First-principles data

When CsSr4YAs4 (space group Cm, no. 8) (no spin) is calculated with r²SCAN, the volume is 35.7 Å³/atom. We ran r2SCAN+rVV10 on MoAu3P2 (space group P-6m2, no. 187) and found that its volume is 17.1 Å³/atom. We ran r2SCAN+rVV10 on Sb3Te5 (space group C2/m) and found that its volume is 33.0 Å³/atom. We ran r²SCAN on SrLaTiMoO6 (space group Pmmm, no. 47) and found that its volume is 12.5 Å³/atom. When Cu2HgRuSe4 (space group Pca21) is calculated with r2SCAN+rVV10, the volume is 19.1 Å³/atom. We ran r2SCAN+U on CrRh3O6 (space group P2/c, no. 13) and found that its volume is 10.2 Å³/atom. We ran r2SCAN+rVV10 on FeTe (space group P63/mmc, no. 194) and found that its volume is 20.5 Å³/atom. Measurements on it find a volume of 17.67 Å³/atom (diffraction). When SrNbWTe5 (space group P-1, no. 2) is calculated with r²SCAN, the volume is 29.5 Å³/atom. When BiCu4O4 (space group P1) is calculated with r2SCAN+rVV10, the volume is 13.4 Å³/atom. When Fe2SeS2 (space group P-1, no. 2) is calculated with r2SCAN+rVV10, the volume is 16.9 Å³/atom. When La3YO6 (space group C2/m) is calculated with r²SCAN, the volume is 16.1 Å³/atom. We ran HSEsol on NaBaAs (space group P63/mmc, no. 194) and found that its volume is 29.3 Å³/atom. We ran r²SCAN on Rb2SrBeH6 (space group P21) and found that its volume is 16.6 Å³/atom. We ran r²SCAN on NaMnMoO4F (space group C2/c, no. 15) and found that its volume is 14.0 Å³/atom. When Li3Mn8Al5 (space group Pm-3m, no. 221) is calculated with r²SCAN, the volume is 14.3 Å³/atom. When Ti2TaC (space group C2/m) is calculated with r²SCAN, the volume is 14.3 Å³/atom. When W4Fe2Ge (space group Cmmm, no. 65) is calculated with r²SCAN, the volume is 14.1 Å³/atom. We ran r²SCAN on BaCaS2 (space group I41/amd, no. 141) and found that its volume is 28.4 Å³/atom. We ran r²SCAN on Mo2Ga2C (space group P63/mmc, no. 194) and found that its volume is 14.4 Å³/atom. When VN2O7 (space group P21/c, no. 14) is calculated with r2SCAN+U+rVV10, the volume is 13.2 Å³/atom. When Cu3MgRh2O6 (space group C2/m, no. 12) is calculated with r²SCAN, the volume is 11.4 Å³/atom. We ran r²SCAN on LiMn2F9 (space group P321) and found that its volume is 11.6 Å³/atom. When TiCr2Ir3 (space group P63/mmc, no. 194) is calculated with r²SCAN, the volume is 14.1 Å³/atom. We ran r²SCAN on CaZrO (space group P-3m1, no. 164) and found that its volume is 18.1 Å³/atom.